First-principles data

Task: estimate the evGW0@r2SCAN result for Ca2MgSe3 (Immm).
Answer: calculated energy band gap 4.16 eV

Task: estimate the DFT (PBEsol) result for antiperovskite tetracobalt nitride (+3% isotropic strain within the (111) plane).
Answer: calculated energy band gap 0.00 eV

Q: What does HSE03 give for C54 TiGe2 (Fddd) (-0.5% biaxial strain in the (001) plane)?
A: The calculated energy band gap is 0.00 eV.
In experiments on unstrained TiGe2 (Fddd), the band gap is 0 eV (metallic, no gap).

Task: estimate the optPBE-vdW result for Hf3Te2 (I4/mmm).
Answer: calculated energy band gap 0.00 eV

Task: estimate the PBEsol+D3(BJ) result for rock-salt barium monoselenide.
Answer: calculated energy band gap 2.13 eV
In experiments on it, the band gap is 3.58 eV.

Q: What does revTPSS give for SrAuZn (Imma) (on the lattice of SrRhZn)?
A: The calculated energy band gap is 0.00 eV.

Task: estimate the M06-2X result for Ga2Al2N3As (Cmm2).
Answer: calculated energy band gap 2.75 eV

Task: estimate the PBEsol+DMFT result for TaPd2Al (P4/mmm) (-1% biaxial strain in the (001) plane).
Answer: calculated energy band gap 0.00 eV